Y$_4$CdCl$_{12}$ (space group C2/m)
functional: r2SCAN+rVV10 with independent particles and HSE06's gap, where absorption reaches 1 per μm
remark: by direct transitions alone, 0.88 eV above the indirect gap
photon energy at which absorption reaches 1 per μm: 2.01 eV

HgIBr (space group Pmmn)
functional: r2SCAN+rVV10
net magnetic moment: 0.00 μB/atom

CuAsP (space group P21/c)
functional: r²SCAN
static dielectric constant: 17.7

ordered Na$_{0.5}$Li$_{0.5}$Pd (space group Imm2)
functional: r²SCAN
net magnetic moment: 0.00 μB/atom

YGeI (space group P-3m1)
functional: r2SCAN+rVV10
formation energy: -1.12 eV/atom

LaCd (space group Pmma)
functional: r²SCAN
volume: 30.0 Å³/atom
measured: LaCd (Pm-3m): volume = 29.89 Å³/atom (diffraction)

CrSCl (space group Pmmn)
functional: r2SCANh
band gap by r2SCANh: 1.84 eV
excess of the least direct gap over the band gap by r2SCANh: 0.00 eV

Ba2CuO2Br (space group R-3m)
functional: optB86b-vdW
net magnetic moment: 0.00 μB/atom